Calculated properties

| Crystal | Space group | Case | Theory | Remark | Result | experiment |
|---|---|---|---|---|---|---|
| YCO | C2/m, no. 12 | - | r²SCAN | - | average volume per atom 14.2 Å³ per atom | - |
| Ag2Zn2AlGaTe6 | P1, no. 1 | - | HSE06 | - | average volume per atom 30.3 Å³ per atom | - |
| GaAl3SbAs3 | P3m1, no. 156 | +1.2% biaxial strain in the (0001) plane | MACE-MPA-0 (machine-learned potential) | - | energy relative to the unstrained structure 2.891 meV per atom; average of the two in-plane principal stresses (tension taken as positive) 1.515 GPa | - |
| Cs2KTiF6 | Fm-3m | -0.75% biaxial strain in the (111) plane | r²SCAN | - | net spin moment 0.10 μB per atom | - |
| Ag2InSn | P21/m, no. 11 | - | PBEsol | - | heat of formation 0.01 eV atom⁻¹ | - |
| Zr3Co3Zn2Hg | Amm2, no. 38 | -1.5% biaxial strain in the (001) plane | SevenNet-l3i5 (machine-learned potential) | - | average volume per atom 16.2 Å³ per atom | - |
| Hf4InC2Sb | P-6m2, no. 187 | - | rMS-RPBEl | - | average volume per atom 17.4 Å³ per atom | - |
| In4AlP4As | R3m, no. 160 | -2% biaxial strain in the (11-20) plane | r²SCAN | - | average volume per atom 24.5 Å³ per atom | - |
| elemental bromine | I4/m, no. 87 | - | HSE06+D3 | - | density 3.258 g/cm3; ⟨d_NN⟩ 2.328 angstrom; cell length a 12.38 angstrom; unit-cell parameter c 4.249 angstrom; mean radius of the first coordination shell around the bromine site 2.328 angstrom | Br (solid, Cmce): density = 4.1 g/cm³ (solidified) |
| C6H2Cl2O4 | P21/c, no. 14 | -1% biaxial strain in the (001) plane | r²SCAN | - | electron effective mass 3.13 m0 | - |
| U2NiCdSn2 | P-6m2, no. 187 | - | HSE06 | - | net spin moment 0.94 μB per atom | - |
| CaPb2Nb3O9 | P-3m1 | - | MACE-MPA-0 (machine-learned potential) | without LO-TO splitting | ω_max(Γ) 607 cm^-1 | - |
| NaLuTe2 | P63/mmc, no. 194 | - | r²SCAN | - | cell length a 4.328 angstrom; unit-cell parameter c 15.42 angstrom; density 6.018 g/cm3; ⟨d_NN⟩ 3.097 angstrom | - |
| WMnFeGa | F-43m, no. 216 | - | MACE-MPA-0 (machine-learned potential) | - | lowest zone-centre optic mode frequency (negative when imaginary) 158.3 cm^-1 | - |
| LiTaO3 | Pnma | at 12 GPa | HSE06 | - | average volume per atom 8.6 Å³ per atom | LiTaO3 (R3c) at ambient pressure: volume = 10.56 Å³/atom (diffraction) |
| L12 Ti3Au | - | - | MACE-MPA-0 (machine-learned potential) | without LO-TO splitting | ω_max(Γ) 161 cm^-1 | - |
| Co2CuSn | Fm-3m | - | SevenNet-0 (machine-learned potential) | - | Hill-averaged shear modulus G_H 27.70 GPa; Hill-averaged Young's modulus 78.98 GPa; C11 186.1 GPa; C12 172.0 GPa; C44 62.44 GPa; Poisson's ratio (Voigt–Reuss–Hill average) 0.425 | - |
| Pd2Co3In3 | P-62m, no. 189 | - | PBEsol | - | average volume per atom 16.0 Å³ per atom | - |
| Lu3Pb7 | Cmmm, no. 65 | - | r2SCAN+SOC | doubtful | electronic DOS in a window of about ±0.2 eV centered on the Fermi energy 0.437 states/eV per atom | - |
| RhIn2 | I4/mcm | - | PBEsol | - | heat of formation -0.35 eV atom⁻¹ | - |
| FeCo3Si2 | C2/m | C2/m order with 41% unlike pairs | r²SCAN | doubtful | average volume per atom 10.7 Å³ per atom | - |
| SnB2O3F2 | P31m, no. 157 | - | r²SCAN | - | average volume per atom 10.4 Å³ per atom | - |
| Sr5Cu | P4/mmm | - | PBEsol | - | average volume per atom 41.9 Å³ per atom | - |
| HfSn3O8 | C2/m, no. 12 | - | AM05 | - | directionally averaged hole effective mass (harmonic mean) 1.594 m0 | - |